{"compound": "CN2Nb2W", "space_group": "P3m1, #156", "method": "PBEsol", "lattice constant a [Å]": 2.923, "lattice constant c [Å]": 8.567, "density [g/cm³]": 10.73, "mean distance to the nearest neighbour [Å]": 2.187}
{"compound": "CGe2Si", "space_group": "P-4m2, #115", "system": "biaxial ε_∥ = +3%, (001) plane", "method": "r2SCAN", "lattice constant a [Å]": 3.677, "lattice constant c [Å]": 5.050, "density [g/cm³]": 4.508, "mean distance to the nearest neighbour [Å]": 2.183, "shortest distance from Ge to its first shell of neighbours [Å]": 2.130, "longest distance from Ge to its first shell of neighbours [Å]": 2.341}
{"compound": "BCa3N3", "space_group": "P4/mmm, #123", "system": "biaxial ε_∥ = -2.4%, (001) plane", "method": "PBEsol", "lattice constant a [Å]": 3.435, "lattice constant c [Å]": 8.196, "density [g/cm³]": 2.972, "mean distance to the nearest neighbour [Å]": 1.895, "shortest distance from N to its first shell of neighbours [Å]": 1.351, "longest distance from N to its first shell of neighbours [Å]": 2.429, "measured": "unstrained BCa3N3 (P4/mmm): a = 3.549, c = 8.214 Å (diffraction)"}
{"compound": "gamma-CuTi-type AgTi", "system": "biaxial ε_∥ = +3%, (001) plane", "method": "PBEsol", "lattice constant a [Å]": 2.953, "lattice constant c [Å]": 7.780, "density [g/cm³]": 7.621, "mean distance to the nearest neighbour [Å]": 2.826, "shortest distance from Ag to its first shell of neighbours [Å]": 2.876, "longest distance from Ag to its first shell of neighbours [Å]": 2.953, "measured": "unstrained AgTi (tP4, P4/nmm): a = 4.11 Å"}